[r²SCAN] RbPd2Tl (Cmmm, #65): volume = 30.6 Å³/atom
[r²SCAN] Sr2OsIr3 (P6_3/mmc, #194): volume = 18.9 Å³/atom
[r²SCAN] LiZnSi (P-6m2, #187): volume = 15.2 Å³/atom
[r2SCAN+U] NbMoO2F4 (I4/m, #87): volume = 15.7 Å³/atom
[PBE] magnesium silicide (I4/mcm, #140): volume = 19.7 Å³/atom [measured: Mg2Si (Fm-3m): volume = 21.34 Å³/atom (diffraction)]
[r2SCAN+D4] WAsOF7 (P-1, #2): volume = 15.0 Å³/atom
[PBE] lithium aluminate (P6_3mc, #186): volume = 8.4 Å³/atom [measured: LiAlO2 (P41212): volume = 10.43 Å³/atom (345 K, diffraction)]
[r²SCAN] Cs2AsF5 (I4mm): volume = 22.7 Å³/atom
[r2SCAN+rVV10] YFe2O4 (R-3m, #166): volume = 12.2 Å³/atom
[r²SCAN] monoclinic nickel diphosphide (C2/c, #15): volume = 14.7 Å³/atom [measured: volume = 14.50 Å³/atom (diffraction)]
[r²SCAN] Tb2Mg3Ru (P4/mmm): volume = 23.7 Å³/atom
[r2SCAN+rVV10] SrLaTcN4 (Pnma): volume = 15.6 Å³/atom